Calculations on Zn4Sc in I4/mmm with PET-MAD-S 1.6 (machine-learned potential) yield a polycrystalline shear modulus in the Voigt-Reuss-Hill approximation of 29.15 GPa, a VRH Young's modulus of 77.84 GPa, a Poisson's ratio (Voigt–Reuss–Hill average) of 0.335, a longitudinal wave speed c_L in a polycrystal of 4.282 km s⁻¹, a v_t (polycrystal) of 2.133 km s⁻¹ and a Debye temperature (elastic) of 283.4 K.

Calculations on SnCSi6 in R3m with DFT (LDA) yield a polycrystalline shear modulus in the Voigt-Reuss-Hill approximation of 63.22 GPa, a VRH Young's modulus of 157.5 GPa, a C11 of 197.0 GPa, a C12 of 63.29 GPa, a C13 of 53.06 GPa and a C33 of 197.7 GPa.

Experimentally, CdSe (F-43m) has a Young's modulus of 53 GPa (film, on GaSb (211)B substrate, nanoindentation). Experimentally, CdSe (P63mc) has a shear modulus of 15.3 GPa. With DFT (LDA), we obtain for zinc-blende cadmium selenide a polycrystalline shear modulus in the Voigt-Reuss-Hill approximation of 13.38 GPa, a VRH Young's modulus of 37.32 GPa, a C11 of 68.08 GPa, a C12 of 54.44 GPa and a C44 of 20.97 GPa.

Calculations on CdZn5S3Te3 in P3m1 with Stillinger-Weber (force field) yield a polycrystalline shear modulus in the Voigt-Reuss-Hill approximation of 32.09 GPa, a VRH Young's modulus of 85.89 GPa, a C11 of 154.8 GPa, a C12 of 78.74 GPa, a C13 of 58.75 GPa and a C33 of 111.7 GPa.

Calculations on PdCs2C2 in P-3m1 with PET-OMAD-S (machine-learned potential) yield a polycrystalline shear modulus in the Voigt-Reuss-Hill approximation of 11.68 GPa, a VRH Young's modulus of 31.23 GPa, a C11 of 31.58 GPa, a C12 of 18.28 GPa, a C13 of 10.65 GPa and a C33 of 217.4 GPa.

With PET-OMAD-S (machine-learned potential), we obtain for Mo3W4 in Fmm2 a polycrystalline shear modulus in the Voigt-Reuss-Hill approximation of 108.4 GPa and a VRH Young's modulus of 288.0 GPa.

In experiments on LiCl (Fm-3m), the shear modulus is 19.26 GPa (rock salt, 295 K, Hill average of single-crystal constants, ultrasonic pulse), the Young's modulus is 47.97 GPa (NaCl structure, polycrystal, 298 K, Voigt-Reuss-Hill average of single-crystal constants, from single-crystal elastic constants), the C11 is 49.4 GPa (rock-salt, single crystal, 298 K), the C12 is 22.8 GPa (NaCl structure, single crystal, 298 K, adiabatic, ultrasonic), the C44 is 24.6 GPa (rock-salt, single crystal, 298 K) and the Poisson's ratio is 0.245 (298 K). With PET-OMAD-S (machine-learned potential), we obtain for rock-salt lithium chloride in Fm-3m a polycrystalline shear modulus in the Voigt-Reuss-Hill approximation of 23.37 GPa, a VRH Young's modulus of 57.05 GPa, a C11 of 62.24 GPa, a C12 of 19.94 GPa, a C44 of 24.98 GPa and a Poisson's ratio (Voigt–Reuss–Hill average) of 0.221.

As measured, GaN (F-43m) has a C11 of 285 GPa (4.7 K, picosecond acoustics). As measured, GaN (F-43m) has a Young's modulus of 293 GPa (film, Berkovich nanoindentation), a C12 of 149 GPa (film, 515 nm, 295 K, surface Brillouin scattering) and a C44 of 157.7 GPa (film, 515 nm, 295 K, surface Brillouin scattering). As measured, GaN (P63mc) has a shear modulus of 118 GPa. Calculations on β-gallium nitride with PBE+D3(BJ) yield a polycrystalline shear modulus in the Voigt-Reuss-Hill approximation of 104.0 GPa, a VRH Young's modulus of 261.3 GPa, a C11 of 259.9 GPa, a C12 of 138.3 GPa and a C44 of 148.9 GPa.

With DFT-PBEsol, we obtain for KLaTi2O6 in Fm-3m a polycrystalline shear modulus in the Voigt-Reuss-Hill approximation of 113.3 GPa, a VRH Young's modulus of 284.2 GPa, a total energy with respect to the Amm2 structure of 55.58 meV atom⁻¹, a Poisson's ratio (Voigt–Reuss–Hill average) of 0.255 and a longitudinal wave speed c_L in a polycrystal of 8.111 km s⁻¹.

With SevenNet-l3i5 (machine-learned potential), we obtain for HgAgAsTe3 in Cc a polycrystalline shear modulus in the Voigt-Reuss-Hill approximation of 7.73 GPa, a VRH Young's modulus of 20.16 GPa, a Poisson's ratio (Voigt–Reuss–Hill average) of 0.305, a longitudinal wave speed c_L in a polycrystal of 2.082 km s⁻¹, a v_t (polycrystal) of 1.103 km s⁻¹ and a Debye temperature (elastic) of 114.0 K.

Calculations on KRbCd2F6 in Fm-3m with DFT-PBE yield a polycrystalline shear modulus in the Voigt-Reuss-Hill approximation of 21.86 GPa, a VRH Young's modulus of 57.72 GPa, a C11 of 102.5 GPa, a C12 of 29.00 GPa, a C44 of 15.22 GPa and a Poisson's ratio (Voigt–Reuss–Hill average) of 0.320.

With PET-OMat-S (machine-learned potential), we obtain for Sc2LaN3 in P-3m1 a polycrystalline shear modulus in the Voigt-Reuss-Hill approximation of 100.4 GPa, a VRH Young's modulus of 247.6 GPa, a C11 of 268.4 GPa, a C12 of 86.99 GPa, a C13 of 86.69 GPa and a C33 of 343.6 GPa.

With DFT-PBEsol, we obtain for defect chalcopyrite cadmium gallium selenide a polycrystalline shear modulus in the Voigt-Reuss-Hill approximation of 20.35 GPa, a VRH Young's modulus of 51.50 GPa, a C11 of 53.18 GPa, a C12 of 23.42 GPa and a C13 of 30.77 GPa.

With PET-MAD-S 1.6 (machine-learned potential), we obtain for SnInPt in F-43m a polycrystalline shear modulus in the Voigt-Reuss-Hill approximation of 28.73 GPa, a VRH Young's modulus of 77.49 GPa, a C11 of 121.1 GPa, a C12 of 67.28 GPa, a C44 of 30.03 GPa and a Poisson's ratio (Voigt–Reuss–Hill average) of 0.348.

Calculations on rock-salt barium selenide with DFT-r2SCAN yield a polycrystalline shear modulus in the Voigt-Reuss-Hill approximation of 22.97 GPa, a VRH Young's modulus of 57.46 GPa, a C11 of 87.99 GPa, a C12 of 13.56 GPa and a C44 of 16.46 GPa.

With PET-OMat-S (machine-learned potential), we obtain for Cd2SSe in P3m1 a polycrystalline shear modulus in the Voigt-Reuss-Hill approximation of 16.05 GPa, a VRH Young's modulus of 43.37 GPa, a C11 of 70.72 GPa, a C12 of 40.46 GPa, a C13 of 33.67 GPa and a C33 of 80.30 GPa.

With SevenNet-0 (machine-learned potential), we obtain for Al4AgRhRu2 in R-3m a polycrystalline shear modulus in the Voigt-Reuss-Hill approximation of 41.97 GPa, a VRH Young's modulus of 116.6 GPa, a C11 of 230.7 GPa, a C12 of 148.5 GPa, a C13 of 144.9 GPa and a C33 of 240.4 GPa.

In experiments on HgTe (F-43m), the shear modulus is 14.6 GPa (290 K, Hill average from single-crystal stiffnesses), the Young's modulus is 39.4 GPa (290 K, Hill average from single-crystal stiffnesses), the Poisson's ratio is 0.344 (isotropic average of measured elastic constants) and the longitudinal speed of sound is 2.76 km/s (298 K). With MACE-MPA-0 (machine-learned potential), we obtain for NaCl-type mercury telluride a polycrystalline shear modulus in the Voigt-Reuss-Hill approximation of 13.94 GPa, a VRH Young's modulus of 37.90 GPa, an E − E_WZ of 142.6 meV atom⁻¹, a Poisson's ratio (Voigt–Reuss–Hill average) of 0.360, a longitudinal wave speed c_L in a polycrystal of 2.623 km s⁻¹ and a v_t (polycrystal) of 1.228 km s⁻¹.

Calculations on HgMgO2 in P3m1 with PET-OMat-S (machine-learned potential) yield a polycrystalline shear modulus in the Voigt-Reuss-Hill approximation of 29.80 GPa, a VRH Young's modulus of 80.49 GPa, a C11 of 118.2 GPa, a C12 of 70.66 GPa, a C13 of 59.16 GPa and a C33 of 211.5 GPa.

With DFT-r2SCAN, we obtain for rhombohedral perovskite potassium niobate a polycrystalline shear modulus in the Voigt-Reuss-Hill approximation of 45.32 GPa, a VRH Young's modulus of 121.3 GPa, a C11 of 235.3 GPa, a C12 of 87.76 GPa and a C13 of 62.01 GPa.

Calculations on ZnMgTe2 in P3m1 with SevenNet-l3i5 (machine-learned potential) yield a polycrystalline shear modulus in the Voigt-Reuss-Hill approximation of 14.76 GPa, a VRH Young's modulus of 39.15 GPa, a C11 of 57.99 GPa, a C12 of 29.97 GPa, a C13 of 23.61 GPa and a C33 of 68.61 GPa.

With MACE-MPA-0 (machine-learned potential), we obtain for Ti3MoAl8 in Amm2 a polycrystalline shear modulus in the Voigt-Reuss-Hill approximation of 68.45 GPa, a VRH Young's modulus of 174.9 GPa, a Poisson's ratio (Voigt–Reuss–Hill average) of 0.278, a longitudinal wave speed c_L in a polycrystal of 7.414 km s⁻¹, a v_t (polycrystal) of 4.114 km s⁻¹ and a Debye temperature (elastic) of 546.2 K.

Calculations on SnHgSeTe in P4/mmm with PET-MAD-S 1.6 (machine-learned potential) yield a polycrystalline shear modulus in the Voigt-Reuss-Hill approximation of 21.62 GPa, a VRH Young's modulus of 56.74 GPa, a C11 of 93.75 GPa, a C12 of 49.59 GPa, a C13 of 26.29 GPa and a C33 of 72.25 GPa.

With DFT-PBE, we obtain for KBa4Bi3O in I4/mcm (on the lattice of KBa4Sb3O) a polycrystalline shear modulus in the Voigt-Reuss-Hill approximation of 17.29 GPa, a VRH Young's modulus of 43.20 GPa, a C11 of 52.49 GPa, a C12 of 14.34 GPa and a C13 of 19.01 GPa.

Calculations on Zn2PCl in P3m1 with SevenNet-l3i5+D3(BJ) (machine-learned potential) yield a polycrystalline shear modulus in the Voigt-Reuss-Hill approximation of 10.80 GPa, a VRH Young's modulus of 29.29 GPa, a C11 of 83.07 GPa, a C12 of 45.14 GPa, a C13 of 14.17 GPa and a C33 of 35.80 GPa.

With MACE-MPA-0 (machine-learned potential), we obtain for NbRuSr2O6 in P4/mmm a polycrystalline shear modulus in the Voigt-Reuss-Hill approximation of 64.62 GPa, a VRH Young's modulus of 169.9 GPa, a C11 of 270.4 GPa, a C12 of 101.5 GPa, a C13 of 102.3 GPa and a C33 of 228.8 GPa.

In experiments on unstrained GaSb (phase not stated), the shear modulus is 34.2 GPa (isotropic average). In experiments on unstrained GaSb (zincblende, F-43m), the Young's modulus is 88 GPa (isotropic polycrystal average) and the Poisson's ratio is 0.31. Calculations on GaSb (gallium antimonide) in F-43m (lattice fixed to that of InSb) with DFT (LDA) yield a polycrystalline shear modulus in the Voigt-Reuss-Hill approximation of 24.51 GPa, a VRH Young's modulus of 51.83 GPa, a C11 of 45.96 GPa, a C12 of 6.28 GPa, a C44 of 28.24 GPa and a Poisson's ratio (Voigt–Reuss–Hill average) of 0.057.

With PET-OMat-S (machine-learned potential), we obtain for Hf2TiCrN4 in P2/m a polycrystalline shear modulus in the Voigt-Reuss-Hill approximation of 134.3 GPa, a VRH Young's modulus of 336.3 GPa, a Poisson's ratio (Voigt–Reuss–Hill average) of 0.252, a longitudinal wave speed c_L in a polycrystal of 6.325 km s⁻¹, a v_t (polycrystal) of 3.640 km s⁻¹ and a Debye temperature (elastic) of 549.5 K.

Calculations on rock-salt InN in Fm-3m with DFT-PBE yield a polycrystalline shear modulus in the Voigt-Reuss-Hill approximation of 92.87 GPa, a VRH Young's modulus of 232.2 GPa, a C11 of 245.6 GPa, a C12 of 109.5 GPa, a C44 of 114.4 GPa and a Poisson's ratio (Voigt–Reuss–Hill average) of 0.250.

With GFN1-xTB (tight binding), we obtain for HgPb3Se4 in R-3m a polycrystalline shear modulus in the Voigt-Reuss-Hill approximation of 40.51 GPa, a VRH Young's modulus of 105.3 GPa, a C11 of 134.4 GPa, a C12 of 49.72 GPa, a C13 of 75.03 GPa and a C33 of 121.8 GPa.

As measured, Pd (Fm-3m) has a shear modulus of 43.6 GPa (fcc), a Young's modulus of 117 GPa (cold worked), a C11 of 227.1 GPa (cubic, single crystal), a C12 of 176.1 GPa (0 K, low-temperature limit), a C44 of 72 GPa (fcc, 300 K) and a Poisson's ratio of 0.393 (polycrystal, static optical interferometry). With MACE-MPA-0 (machine-learned potential), we obtain for face-centered cubic palladium a polycrystalline shear modulus in the Voigt-Reuss-Hill approximation of 46.29 GPa, a VRH Young's modulus of 125.1 GPa, a C11 of 170.7 GPa, a C12 of 125.5 GPa, a C44 of 74.49 GPa and a Poisson's ratio (Voigt–Reuss–Hill average) of 0.352.

With PET-OMat-S (machine-learned potential), we obtain for Ni3PtGeSi3 in Pm a polycrystalline shear modulus in the Voigt-Reuss-Hill approximation of 59.47 GPa and a VRH Young's modulus of 158.4 GPa.